Computed values

Crystal  Space group  Case  Method  Remark  Result  experiment
YAsGa4Al2N8  I-4m2  lattice fixed to that of YScGa4Al2N8  GGA-PBE  -  density of states within about 0.4 eV of the Fermi level 0.060 states/eV per atom  -
InGaSSe  -  sheet, -0.5% biaxial strain in its plane  PBE0@PBE  -  calculated smallest direct gap 3.368 eV  -
BaKI3  R-3  -  PET-OMat-S+D3(BJ) (machine-learned potential)  -  volume 50.7 Å³/atom  -
GaBN2  P-6m2  -  GW (G0W0@PBE)  -  calculated band gap 2.58 eV  -
WTiHfSi6  P2  -  PET-OMAD-S (machine-learned potential)  without LO-TO splitting  highest zone-center phonon frequency 397 cm-1  -
NbScCa2O6  P4/mmm  -  GGA-PBE  -  lowest optical phonon at the zone centre (negative if imaginary) -187.9 cm⁻¹  -
tantalum monophosphide (TaP)  P-6m2  -  revPBE  -  density of states within about 0.2 eV of the Fermi level 0.142 states/eV per atom  -
half-Heusler NiTiSi  -  uniaxial strain ∥ [111]: +1.6%  GGA-PBE  -  volume 14.6 Å³/atom  unstrained NiTiSi (Pnma): volume 13.19 Å³/atom (diffraction)
ZrHf5CN5  Cm  uniaxial strain ∥ [001]: -2.4%  PET-OMat-S (machine-learned potential)  -  volume 11.8 Å³/atom  -
Ge2Si3C3Sn2  R3m  -  r²SCAN+rVV10  -  formation energy 0.34 eV/atom  -
cubic Pb2ScNbO6  Fm-3m  -  GGA-PBEsol  -  hole mass (harmonic mean over directions) 0.447 m_e  -
alpha-germanium  -  under an applied pressure of 2.5 GPa  PET-MAD-S 1.6 (machine-learned potential)  -  enthalpy relative to the R-3 structure -156.2 meV/atom  -
MgTiO3  Pm-3m  -  GW (G0W0@PBEsol)  -  calculated smallest direct gap 3.284 eV  MgTiO3 (geikielite, R-3): band gap 3.7 eV
In4GaAlN6  P3m1  +2% uniaxial strain along [11-20]  LDA  -  mean transverse strain -0.595 %  -
VInSrO4  I4mm  under an applied pressure of 7.5 GPa  WC  doubtful: the cells may be in different spin or electronic states, so their differences needn't come from the stated change  net magnetic moment 0.15 μB/atom  -
WMoS2Te2  P3m1  -  PBE+D3(BJ)  -  volume 20.4 Å³/atom  -
gamma-Si3N4  Fd-3m  -  GGA-PBE  -  static dielectric constant 12.8  Si3N4 (phase not stated): static permittivity 7.5 (300 K)
rock-salt NbC  Fm-3m  -  GGA-PBEsol  without LO-TO splitting  highest zone-center phonon frequency 541 cm-1  zone-centre TO phonon 17 THz (zone-centre optical mode, TO and LO not distinguished)
Ba3HfTi2O9  Cmmm  -1% uniaxial strain along [100]  MACE-MPA-0 (machine-learned potential)  -  volume 13.6 Å³/atom  -
Ge2ZrSnO6  P4/mmm  -  r²SCAN  doubtful  hole mass (harmonic mean over directions) 1.516 m_e  -
GaAl2N3  Cm  Cm order with 50% unlike pairs  GGA-PBE  doubtful: it includes the strain energy of another functional's geometry  formation energy -1.01 eV/atom  -
Zn5MgO6  Cm  -1.5% (001) biaxial strain  MACE-MPA-0+D3(BJ) (machine-learned potential)  -  energy relative to the unstrained cell 2.847 meV/atom; mean in-plane stress, positive in tension -2.532 GPa  -
Mg2YbSb2  P-3m1  -  GGA-PBEsol  -  lattice constant a 4.624 Å; lattice constant c 7.407 Å; density 5.631 g/cm³; mean distance to the nearest neighbour 2.910 Å  a = 4.65, c = 7.54 Å (X-ray diffraction)
Fe2TiHfH2  Amm2  -1.6% (001) biaxial strain  GGA-PBE  -  density of states within about 0.2 eV of the Fermi level 0.744 states/eV per atom; spin polarisation near the Fermi level -15.40 %; energy relative to the unstrained cell 5.398 meV/atom; mean in-plane stress, positive in tension -5.308 GPa  -
Sb4SeTe5  R-3m  -2.25% biaxial strain in the (001) plane  PET-OMat-S+D3(BJ) (machine-learned potential)  -  volume 30.4 Å³/atom  -
InGaAl4N6  Cm  -3% biaxial strain in the (010) plane  GGA-PBE  -  lattice constant a 11.48 Å; lattice constant b 3.278 Å; lattice constant c 7.385 Å; density 4.652 g/cm³; mean distance to the nearest neighbour 1.899 Å; shortest distance from In to its first shell of neighbours 2.070 Å  -
NiIrGe2  Pmn21  -  GGA-PBEsol  -  calculated band gap 0.00 eV  -
Hf2TeSeS2  -  nanosheet, in-plane strain: +0.5%, biaxial  WC  -  electron affinity 4.93 eV  -
AlBN2  R3m  -  r²SCAN  -  mean electron effective mass 0.42 m_e  -
Pb5CdO6  -  nanosheet, uniaxial strain of +0.5% in the sheet plane, transverse to the shortest primitive vector  PW91  doubtful  ionization energy 4.61 eV  -
PbMgO3  R-3  under an applied pressure of 5 GPa  r²SCAN  -  density 7.877 g/cm³; mean distance to the nearest neighbour 2.058 Å; shortest distance from Pb to another atom 2.107 Å  -
MnNa2GeS4  I-42m  -  GGA-PBEsol  -  volume 19.7 Å³/atom  -